Simulation summary

[DFT (PBEsol)] monoclinic MgCd2Zn3O6 (Cm, #8), uniaxially strained by +3% along [001], zero transverse strain: mean distance to the nearest neighbour = 2.023 Å, shortest distance from Cd to its first shell of neighbours = 2.175 Å, longest distance from Cd to its first shell of neighbours = 2.216 Å
[MACE-MPA-0 (machine-learned potential)] K3Cd2Cl7 (I4/mmm), -2.25% biaxial strain in the (100) plane: energy relative to the unstrained cell = 4.436 meV/atom, mean in-plane stress, positive in tension = -1.082 GPa
[SCAN] rhombohedral AuAg (R-3m, #166), initial structure: CuPt type (remark: doubtful: it includes the strain energy of another functional's geometry): energy relative to the R-3m structure = -24.26 meV/atom
[WC] orthorhombic MnFePtPd (Cmmm, #65), ε_biax = +2% in the (001) plane: density of states within about 0.2 eV of the Fermi level = 0.988 states/eV per atom, spin polarisation near the Fermi level = -47.87 %, largest spin moment on one atom = 3.572 μB
[WC] FePb2TaO6 (Fm-3m), +1% biaxial strain in the (111) plane (remark: doubtful): largest spin moment on one atom = 3.990 μB [experiment: unstrained FePb2TaO6 (alloy, R3m): ordered moment 3.08 μB (for Fe, 10 K, neutron powder diffraction)]
[DFT (r2SCAN)] rhombohedral HfWCSi (R3m, #160), ε_biax = -1.6% in the (0001) plane: theoretical band gap = 0.00 eV
[rVV10] tungstenite (tungsten disulphide) (P63/mmc, #194), uniaxially strained by -2.25% along [11-20], zero transverse strain: theoretical band gap = 0.94 eV [experiment: WS2 (layered van der Waals crystal, P63/mmc): band gap 1.4 eV (300 K, ionic liquid-gated ambipolar transistor transfer curves)]
[DFT (LDA)] CoPtGe2 (P21): lowest optical phonon at the zone centre (negative if imaginary) = 63.65 cm⁻¹
[DFT (LDA)] β-titanium: density of states within about 0.2 eV of the Fermi level = 2.141 states/eV per atom, mean Fermi velocity = 3.150 10⁵ m/s
[hybrid DFT (HSE06)] magnesium iodide (MgI2), nanosheet: theoretical band gap = 4.88 eV
[DFT (PBE)] HfZr2TaN4 (P3m1): density of states within about 0.4 eV of the Fermi level = 0.323 states/eV per atom
[PBE+U] orthorhombic Ba2VGaO5 (Ima2, #46): formation energy = -2.74 eV per atom